Calculated properties

Formula; Symmetry; Functional; Atomic volume [Å^3/atom]; measured
LuKCs2I6; Fm-3m; r2SCAN+rVV10; 47.8; -
ScOI; C2/m; r2SCAN+D4; 22.5; -
NaInO2 (sodium indate); R-3m; DFT (r2SCAN); 12.4; -
Rb2TeO3 (rubidium tellurite); C2/m; hybrid DFT (HSE06); 24.1; volume 22.73 Å³/atom (diffraction)
AuZr2H2; I4/mmm; DFT (r2SCAN); 13.5; -
cubic lithium zinc antimonide; -; HSE06+D3; 20.0; -
LiZnP; P4/nmm; DFT (r2SCAN); 16.0; LiZnP (F-43m): volume 16.08 Å³/atom (diffraction)
SnCdTl2Te4; I-42m; r2SCAN+rVV10; 32.7; volume 32.02 Å³/atom (175 K, diffraction)
cubic RbPbI3; Pm-3m; r2SCAN+rVV10; 49.1; -
K2GeF6 (potassium hexafluorogermanate); P-3m1; DFT (r2SCAN); 14.0; volume 14.13 Å³/atom (diffraction)
Na2SiO3 (sodium metasilicate); Cmc2_1; hybrid DFT (HSE06); 12.9; volume 12.58 Å³/atom (diffraction)
Cs2LiLuI6; Fm-3m; r2SCAN+rVV10; 40.9; -
scheelite-type barium molybdate; -; DFT (r2SCAN); 16.8; volume 16.67 Å³/atom (298 K, diffraction)
PdZr2H2; I4/mmm; DFT (r2SCAN); 12.9; -
YCuSe2; R3m; DFT (r2SCAN); 23.9; -
Na2MgC2O6; R-3m; DFT (r2SCAN); 10.6; Na2MgC2O6 (R-3): volume 10.54 Å³/atom (diffraction)